Computed values

[r2SCANh] strontium niobium oxynitride in #46, ISPIN = 1: calculated direct band gap = 2.63 eV, theoretical density = 5.63 g cm⁻³; vs measured: SrNbO2N (perovskite, I4/mcm): band gap = 1.8 eV (powder, UV-vis diffuse reflectance spectroscopy)
[HSE06] BaSrNCl in #166: calculated direct band gap = 2.36 eV
[r2SCAN+U] barium monoferrite in #5: calculated direct band gap = 3.43 eV
[HSE06] SrHfTeO₆ in #149: calculated direct band gap = 4.75 eV
[HSE06] Na₃AlAs₂ in #72: calculated direct band gap = 1.77 eV
[PBE] ordered Cd₀.₂Zn₀.₈S in #82: calculated direct band gap = 1.76 eV; vs measured: Cd0.2Zn0.8S (alloy, F-43m): band gap = 3.25 eV (film, 190 nm, optical absorption)
[HSE06] TmBS₃ in #176 (remark: 4f levels left out): calculated direct band gap = 3.05 eV
[HSE06] Cs2Te5 in Cmcm: calculated direct band gap = 1.07 eV, calculated band gap in the presence of spin-orbit coupling = 0.97 eV, theoretical density = 4.91 g cm⁻³
[HSE06] Bi₄SnTe₇ in #164: calculated direct band gap = 0.68 eV
[HSEsol] palladium phosphide sulfide in #15: calculated direct band gap = 2.24 eV, theoretical density = 5.17 g cm⁻³, formation energy ΔEcp relative to the most competing phases = -64 meV/atom; vs measured: PdPS (Pbcn): band gap = 1.45 eV, density = 5.23 g/cm³ (single crystal, from lattice constants, X-ray diffraction)
[HSE06] Na₃AlP₂ in #72: calculated direct band gap = 2.32 eV, theoretical density = 1.95 g cm⁻³, formation energy ΔEcp relative to the most competing phases = -67 meV/atom; vs measured: density = 1.94 g/cm³ (orthorhombic, calculated from X-ray cell)
[r2SCAN+U+rVV10] ordered WI₁.₅Br₁.₅ in #189: calculated direct band gap = 3.22 eV
[HSE06] ZnMoN₂ in #194: calculated direct band gap = 2.36 eV
[PBE] boric oxide in #5, ISPIN = 1: calculated direct band gap = 6.58 eV
[r2SCAN+U] Mn₂ScOsO₆ in #146: calculated direct band gap = 1.33 eV
[HSE06] Cs₂La₃YCl₁₄ in #11: calculated direct band gap = 5.80 eV
[HSE06] VNiGa in F-43m: calculated direct band gap = 0.52 eV
[HSE06] half-Heusler titanium nickel tin in #216: calculated direct band gap = 1.59 eV
[HSE06] SrSiAsP in #24: calculated direct band gap = 1.71 eV
[HSE06] Cr₃TeBr₇ in #156: calculated direct band gap = 2.39 eV
[HSE06] LaO₂ in #12: calculated direct band gap = 4.25 eV
[HSE06] Sr2NiO3 in Cmcm: calculated direct band gap = 1.16 eV
[HSE06] AgFeF₅ in #2: calculated direct band gap = 2.37 eV
[HSE06] HfNF in #129: calculated direct band gap = 3.68 eV